Calculated properties

Compound; Space group; System; Method; Remark; Result; experiment
TaSi₅C₆; P31m; -; GFN1-xTB (tight binding); -; bulk elastic modulus 187 GPa; -
SrLaGaO₄; I4mm; -0.5% equibiaxial strain in (100); PET-MAD-S 1.6 (machine-learned potential); -; cell volume per atom 13.2 Å³ per atom; -
HfTiW2N4O4; Cm; -; PBE; -; mh* (harmonic average over directions) 2.261 m0; -
CaAgZn; C2/m; +0.75% equibiaxial strain in (001); PET-OMAD-S (machine-learned potential); -; cell volume per atom 21.3 Å³ per atom; -
Mo₃P; I-42m; -1.2% equibiaxial strain in (001); r2SCAN; -; strain perpendicular to the (001) plane 1.106 %; -
Nb₂O₅; Pmmn; +1.2% equibiaxial strain in (001); PBE; -; cell volume per atom 14.5 Å³ per atom; unstrained Nb2O5 (C2/c): volume = 11.91 Å³/atom (diffraction)
Si3C2Ge; P3m1; -; TPSS; -; mean density of states in a window of roughly ±0.2 eV centred on EF 0.242 states/eV per atom; -
Ta2VC3; P-3m1; -2.4% uniaxial strain along [0001]; r2SCAN; -; mean density of states in a window of roughly ±0.2 eV centred on EF 0.394 states/eV per atom; -
ordered Sn₀.₇₅Ge₀.₂₅O₂; P2; +2% axial strain in the [010] direction; PBEsol; -; "longest O–neighbour distance in the first coordination sphere 2.171 Å; mean strain normal to the load axis -0.622 %"; -
fcc Au; -; -; r2SCAN; -; bulk elastic modulus 156 GPa; bulk modulus = 171 GPa (isothermal)
Ta₆O; C2/m; -; PBEsol; -; "lattice constant a 4.849 Å; b-axis lattice constant 9.591 Å; length of lattice vector c 4.845 Å; calculated density 16.33 g/cm3; average nearest-neighbor distance 2.163 Å; β angle of the conventional unit cell 96.02 degrees"; -
NiAgCu2; I-4m2; -; PBEsol; -; "mean density of states in a window of roughly ±0.2 eV centred on EF 0.473 states/eV per atom; ⟨vF⟩ 5.808 10⁵ m/s"; -
antifluorite Li₂Se; -; +1% equibiaxial strain in (110); GW (G₀W₀@PBE); -; calculated minimum vertical band gap 4.846 eV; -
ordered Si₀.₅Ge₂.₅N₄; Pm; +0.8% equibiaxial strain in (001); r2SCAN; -; cell volume per atom 12.1 Å³ per atom; -
ScIn₂GaO₆; R3; -3% equibiaxial strain in (0001); PBE; doubtful; strain energy Es 24.25 meV per atom; -
TiRh₂CuAl₈; Cmmm; -; PET-OMAD-S (machine-learned potential); without LO-TO splitting; top zone-centre optical mode 451 1/cm; -